First-principles data

KRbAg2Se2 (P4mm, no. 99)
functional: HSE06
highest Γ-point phonon frequency of the simulation cell: 139.4 cm-1
excess enthalpy over a mechanical mixture of P4/nmm KAgSe and P4/nmm RbAgSe: 3.325 meV per atom

WMo3Se8 (P-6m2, no. 187), -1.5% uniaxial strain parallel to [11-20]
functional: r2SCANh
calculated direct gap Eg,dir: 1.820 eV

Zr3Mo (Imma, no. 74)
functional: HSEsol
calculated Eg: 0.00 eV

MgLaPt (P4/nmm, no. 129)
functional: rVV10
DOS near EF (about ±0.2 eV): 0.711 states/eV per atom

NbIr2Al (Fm-3m, no. 225)
functional: WC
DOS near EF (about ±0.2 eV): 1.442 states/eV per atom
average electron speed at the Fermi level: 2.301 10⁵ m/s

Cd2HgZnSe3S (Pmm2, no. 25), +2.4% (001) biaxial strain
functional: Stillinger-Weber (force field)
E_strain: 8.019 meV per atom
mean in-plane normal stress in the tension-positive convention: 2.026 GPa

rhombohedral LaAlO3 (R-3c), +0.75% shear strain between [1-100] and [11-20]
functional: PBEsol
average high-frequency dielectric constant: 4.780
n_avg (long-wavelength limit, mean over directions): 2.186
experimental value: unstrained LaAlO3 (R-3c): refractive index = 2 (single crystal, at 611 nm); unstrained LaAlO3 (perovskite, R-3c): electronic permittivity = 4.51 (single crystal, FTIR reflectivity with factorized TO-LO fit)

MoRu2 (P-6m2, no. 187)
functional: PBEsol
phonon-induced electrical resistivity parallel to the basal plane at room temperature: 15.32 uOhm cm
phonon resistivity ρph parallel to c at room temperature: 23.15 uOhm cm
e-ph coupling constant: 0.686
electronic mean free path at room temperature: 4.502 nm

Ba3Sr2N2S2 (Cm, no. 8)
functional: r2SCAN
volume per atom: 28.4 A^3/atom

BaAgSi (P63/mmc), on the lattice of BaCuSi
functional: r2SCAN+SOC
DOS near EF (about ±0.2 eV): 0.546 states/eV per atom

Li3BiS4 (I-42m, no. 121)
functional: rev-vdW-DF2
lowest zone-centre optic mode frequency (negative when imaginary): 84.13 cm-1

Nb6WZn (I4/mmm, no. 139)
functional: SG4
DOS near EF (about ±0.2 eV): 1.070 states/eV per atom